Compound	Symmetry	System	Theory	Remark	Result	measured
InBr3	C2/m	sheet, 1 layer	BEEF-vdW	-	energy of cleavage 0.15 J/m2	-
monoclinic gadolinium oxyorthosilicate	P2$_{1}$/c	-	PBEsol	-	a-axis lattice constant 9.101 Å; unit cell dimension b 6.998 Å; length of lattice vector c 6.718 Å; conventional unit-cell parameter β 107.3 deg	a = 9.12, b = 7.06, c = 6.73 Å (on the paper's own axes)
rhombohedral Sn$_{2}$Te$_{3}$	R$\bar{3}$m	atomically thin sheet, N = 2 layers	rVV10	-	work function φ 5.07 eV	-
trigonal Sc$_{2}$Hf$_{3}$N$_{4}$	P$\bar{3}$m1	lead substitutional on hafnium (3-fold site), site fraction 1/12	HSE06	-	ΔE$_{sub}$ 3.28 eV	-
SrRuOsO6	P312	(11-20) surface, 7.9 Å film	r²SCAN	doubtful	highest spin magnetic moment among all atomic sites 1.735 Bohr magnetons	-
Ti5Ir6Zn	Immm	(001) surface, 6.2 Å film	HSE12s	-	calculated electronic band gap 0.00 eV	-
(11$\bar{2}$0) hexagonal BaCuSb surface	P6$_{3}$/mmc	4.5-Å-thick slab	N12-SX	-	calculated electronic band gap 1.51 eV	-
Ti6C5F	C2/m	-	r²SCAN	-	a-axis lattice constant 5.362 Å; unit cell dimension b 9.260 Å; length of lattice vector c 5.344 Å	-
Hf6NbC4N3	Cm	neutral Hf vacancy (site 5 of 6), 42-atom cell	r²SCAN	doubtful: the cells may differ in a second way, such as a distortion that only some of them made, so their differences needn't come from the stated change	average DOS within approximately ±0.4 eV of the Fermi level 0.188 states/eV per atom	-
hexagonal ScNi$_{2}$Si	P6$_{3}$/mmc	neutral scandium-site vacancy, 32 atoms/cell	HSE12	-	average DOS within approximately ±0.4 eV of the Fermi level 0.346 states/eV per atom	-
trigonal InGa$_{5}$S$_{6}$	P3m1	tin substitutional on indium, site fraction 1/4	LDA	doubtful: it includes the strain energy of another functional's geometry	ΔE$_{sub}$ 1.44 eV	-
monoclinic Zn$_{5}$CdBe$_{2}$S$_{4}$Te$_{4}$	Cm	-	r²SCAN	-	m$_{h}$* (harmonic average over directions) 0.306 m_0; ΔE$_{mix}$ vs. Pm Cd$_{3}$BeS$_{2}$Te$_{2}$ and Pm Zn$_{3}$BeS$_{2}$Te$_{2}$ -0.473 meV/atom	-
tetragonal CsAgBr$_{2}$Cl	I4/mmm	neutral antisite bromine on the silver sublattice (4-fold site), 30 atoms/cell	LDA	-	highest spin magnetic moment among all atomic sites 0.002 Bohr magnetons	-
monoclinic tantalum triselenide	P2$_{1}$/m	iron substitutional on tantalum (site 2 of 2), site fraction 1/8	PBEsol+DMFT	-	largest screened d-shell local moment in the paramagnetic phase 2.674 Bohr magnetons; highest instantaneous on-site magnetic moment of the d electrons 2.895 Bohr magnetons	-
cubic TiTaMoIr	F$\bar{4}$3m	-	PET-MAD-S 1.6 (machine-learned potential)	-	polycrystalline longitudinal elastic wave velocity v$_{l}$ 4.943 km/s; transverse elastic wave velocity in the polycrystal 2.636 km/s; Debye temperature Θ$_{D}$ from the average sound velocity 349.3 K	-
orthorhombic UCrC$_{2}$	Pnma	boron substitutional on carbon (6-fold site), site fraction 1/16	r2SCAN+rVV10	-	ΔE$_{sub}$ 0.90 eV	-
tetragonal strontium hydride fluoride	P4/nmm	-	HSE06	-	calculated largest eigenvalue gap in the neighborhood of the Fermi level 4.000 eV; calculated energy gap between occupied and unoccupied states 4.000 eV	-
tetragonal ScSi$_{2}$TaO$_{8}$	I$\bar{4}$	zirconium substitutional on scandium, site fraction 1/4	HSE06	-	calculated energy gap between occupied and unoccupied states 0.000 eV; net spin magnetisation per cell 1 Bohr magnetons; highest spin magnetic moment among all atomic sites 0.136 Bohr magnetons	-
monoclinic WMoS$_{3}$Se	C2/m	atomically thin sheet, N = 2 layers	r2SCAN+D3(BJ)	-	m$_{h}$* (harmonic average over directions) 1.285 m_0	-
AgZnGa	-	slab model of the (11$\bar{2}$0) surface, thickness ~9 Å, Li replacing the outermost Ag atoms	PBEsol	-	mean nearest-neighbor separation 2.599 Å; out-of-plane distance between the outermost atoms 7.377 Å; nearest-neighbour distance from a substitution site to the rest of the slab 2.682 Å	-
(010) orthorhombic HgZn$_{2}$Te$_{3}$ surface	Imm2	6.6-Å-thick slab	PBEsol	-	E$_{vac}$ − E$_{CBM}$ 3.76 eV	-
ZrMnGe	Pnma	-	SCAN+rVV10	-	average DOS within approximately ±0.4 eV of the Fermi level 0.572 states/eV per atom; near-E$_{F}$ spin polarization -37.69 %; highest spin magnetic moment among all atomic sites 3.150 Bohr magnetons	-
IrCo2AgAl4	R-3m	(11-20) surface, 8.4 Å film	HSE06	-	calculated electronic band gap 0.00 eV	-
tetragonal Ba$_{2}$PdAu$_{3}$Ga$_{4}$	P$\bar{4}$m2	neutral gallium-site vacancy (site 2 of 3), 30 atoms/cell	PBEsol	-	average DOS within approximately ±0.4 eV of the Fermi level 0.557 states/eV per atom	-
(111) cubic Rb$_{2}$ReCl$_{6}$ surface	Fm$\bar{3}$m	11.5-Å-thick slab	HSEsol	not the ground state	highest spin magnetic moment among all atomic sites 2.096 Bohr magnetons	-
(10$\bar{1}$0) trigonal Mo$_{2}$Zn surface	P$\bar{3}$m1	7.7-Å-thick slab	HSE06	doubtful: it includes the strain energy of another functional's geometry	γ$_{surf}$ 3.23 J/m2	-
rhombohedral Sc$_{8}$As$_{3}$Te$_{4}$S	R$\bar{3}$m	-	vdW-DF3-opt2	-	average DOS within approximately ±0.4 eV of the Fermi level 0.498 states/eV per atom	-
rhombohedral ScInSe$_{2}$	R3m	phosphorus substitutional on selenium (site 2 of 2), site fraction 1/14	PBEsol	-	average DOS within approximately ±0.4 eV of the Fermi level 0.139 states/eV per atom	-
CoCu2Al4	C2/m	(110) surface, 7.9 Å film	MACE-MPA-0 (machine-learned potential)	-	γ$_{surf}$ 1.18 J/m2	-
rhombohedral Ca$_{3}$Au$_{4}$Sn	R$\bar{3}$m	copper substitutional on gold (14-fold site), site fraction 1/16	PBEsol	-	ΔE$_{sub}$ 1.25 eV	-
(100) tetragonal CuZrP$_{2}$ surface	P4/nmm	8.9-Å-thick slab	MS-B86bl	doubtful: it includes the strain energy of another functional's geometry	γ$_{surf}$ 1.33 J/m2	-
calcium oxide	-	scandium substitutional on calcium, dopant: Sc, 12.5%	WC	doubtful	net spin magnetisation per cell 0.154 Bohr magnetons; highest spin magnetic moment among all atomic sites 0.035 Bohr magnetons	-